{"formula": "1T-hafnium(IV) selenide", "sg": "No. 164", "case": "under +1.5% shear between [11̄00] and [0001]", "xc": "DFT (LDA)", "calculated direct band gap [eV]": 1.302, "experiment": "unstrained HfSe2 (1T, P-3m1): smallest direct gap = 2.02 eV (reflectivity)"}
{"formula": "AlIn₅P₆", "sg": "No. 25", "case": "at the lattice parameters of In₅AlAs₆", "xc": "hybrid DFT (HSE06)", "calculated direct band gap [eV]": 1.071}
{"formula": "Ag2NaLiZn2Se4", "sg": "C222", "xc": "DFT-PBEsol", "calculated direct band gap [eV]": 1.271}
{"formula": "ordered AlP₀.₄As₀.₆", "sg": "No. 119", "case": "at the lattice parameters of Ga₅P₂As₃", "xc": "hybrid DFT (HSE06)", "calculated direct band gap [eV]": 2.259}
{"formula": "ordered Sc₀.₇₅In₀.₁₂₅Ga₀.₁₂₅N", "sg": "No. 160", "xc": "DFT-PBEsol", "calculated direct band gap [eV]": 1.093}
{"formula": "TiNa₂K₂Te₄", "sg": "No. 21", "case": "+2% (100) biaxial strain, out-of-plane dimension fixed", "xc": "HISS", "calculated direct band gap [eV]": 2.626, "E_strained − E_unstrained [meV/atom]": 1.572, "mean biaxial stress (tension positive) [GPa]": 0.290}
{"formula": "AlInZnSe₃Te", "sg": "No. 1", "xc": "GW (G0W0@r2SCAN)", "calculated direct band gap [eV]": 2.457}
{"formula": "TaK₃SeTe₃", "sg": "No. 160", "xc": "DFT (LDA)", "calculated direct band gap [eV]": 1.150}
{"formula": "ZnLuPO", "sg": "No. 166", "case": "under uniaxial strain of -2.4% in the [11̄00] direction", "xc": "r2SCAN0", "calculated direct band gap [eV]": 2.472}
{"formula": "GaAgSO₅", "sg": "No. 15", "xc": "DFT (r2SCAN)", "calculated direct band gap [eV]": 2.686}
{"formula": "barium disulfide", "sg": "No. 140", "xc": "DD-r2SCANH", "calculated direct band gap [eV]": 3.174}
{"formula": "SrCa₂I₆", "sg": "No. 189", "xc": "hybrid DFT (HSE06)", "calculated direct band gap [eV]": 4.086}
{"formula": "CsAlTe2", "sg": "C2", "case": "on the lattice of CsGaTe2", "xc": "hybrid DFT (HSE06)", "calculated direct band gap [eV]": 3.104}
{"formula": "LiSi₂Sb₃", "sg": "No. 44", "xc": "HISS", "remark": "doubtful", "calculated direct band gap [eV]": 0.434}
{"formula": "Sn₃SeS₅", "sg": "No. 146", "xc": "HISS", "calculated direct band gap [eV]": 2.552}
{"formula": "SnTlYI₆", "sg": "No. 149", "case": "at the lattice parameters of YTlGeI₆", "xc": "DFT-PBEsol", "calculated direct band gap [eV]": 2.494}